Simulation summary

BiClTe (space group P6_3mc), biaxial ε∥ = +1.6%, (0001) plane by PBE+D3(BJ) (remark: without LO-TO splitting) => top optical phonon 188 cm-1
Er2Eu3Ga3 (space group P6_3/mcm) by PBE+U => energy of formation -0.35 eV/atom
ordered PbS0.5Se0.5 (space group P4/nmm) by DFT (LDA) => volume 26.4 Å³/atom
CoIn9KNi (space group P-6m2), biaxial ε∥ = +1.2%, (10-10) plane by DFT-PBEsol => lattice constant c 4.319 Å, density 7.039 g/cm³, mean distance to the nearest neighbour 2.777 Å, shortest distance from In to its first shell of neighbours 2.494 Å, longest distance from In to its first shell of neighbours 3.267 Å, strain normal to the (10-10) plane -0.893 %
MgPb2Se2Te (space group Imm2), ε_biax = +1.5% in the (010) plane, all other strains zero by MACE-MPA-0 (machine-learned potential) => energy relative to the unstrained cell 4.601 meV/atom, mean in-plane stress, positive in tension 1.614 GPa
Na2O (space group Pn-3m), on the lattice of Ag2O by LDA+U => elastic constant C11 51.85 GPa, elastic constant C12 74.91 GPa, elastic constant C44 6.94 GPa
AgNaTe (space group P4/nmm) by DFT (r2SCAN) => calculated band gap 0.96 eV
AgRu3 (space group Immm) by DFT-PBE => density of states within about 0.2 eV of the Fermi level 1.261 states/eV per atom, mean Fermi velocity 2.739 10⁵ m/s, Drude plasma energy (mean over directions) 4.809 eV, resistivity times mean free path, ρλ (mean over directions) 8.040 10⁻¹⁶ Ω m²
Bi2FeO6Sc (space group R3) by DFT (r2SCAN) (remark: not the ground state) => largest spin moment on one atom 3.856 μB
As3Ca5H (space group P6_3/mcm), biaxial ε∥ = +2%, (0001) plane by GLLB-SC => hole mass (harmonic mean over directions) 0.281 m_e
AsBi (space group F-43m) by revPBE => energy of formation 0.17 eV/atom
Fe4Mn (space group R-3m) by DFT-PBEsol (remark: doubtful) => energy of formation 0.05 eV/atom
NiAs2S6 (space group P-31m) by RPBE => volume 19.4 Å³/atom
ordered MgS0.6Se0.4 (space group R3m) by DFT-PBEsol => mean electron mass 0.23 m_e
AlO6Pb2Ta (space group Fm-3m), with the lattice vectors of ScPb2TaO6 by rSCAN => hole mass (harmonic mean over directions) 0.801 m_e
hexagonal O2SY2 (space group P-3m1) by DFT-PBE => lattice constant a 3.805 Å, lattice constant c 6.618 Å, density 4.840 g/cm³, mean distance to the nearest neighbour 2.395 Å, shortest distance from S to its first shell of neighbours 2.885 Å, longest distance from S to its first shell of neighbours 2.885 Å; vs measured: a = 3.784 Å (powder XRD), density 4.9 g/cm³ (Tb-activated phosphor)
Al5As2InN4 (space group Cm), uniaxial [001] strain of +2.4% by RPBE+D3 => density of states within about 0.4 eV of the Fermi level 0.036 states/eV per atom
CrSe2, sheet by PBE+rVV10L => work function 5.55 eV
ordered CdSe0.75S0.25 (space group P-43m) by Stillinger-Weber (force field) => volume 26.9 Å³/atom
cubic CaCl3Cs, biaxial ε∥ = +3%, (110) plane by DFT (LDA) => lowest optical phonon at the zone centre (negative if imaginary) 33.08 cm⁻¹
TaMoS3Se (space group P3m1) by rev-vdW-DF2 => volume 19.2 Å³/atom
PdNiSi (space group P63/mmc) by PET-OMat-S (machine-learned potential) => elastic constant C44 69.39 GPa
MoN4TiZr2 (space group I-4m2), biaxial ε∥ = -1%, (001) plane by DFT-PBEsol => volume 10.5 Å³/atom
AgInLi2 (space group F-43m) by PET-OMAD-S (machine-learned potential) => volume 17.0 Å³/atom; vs measured: volume 17.74 Å³/atom (diffraction)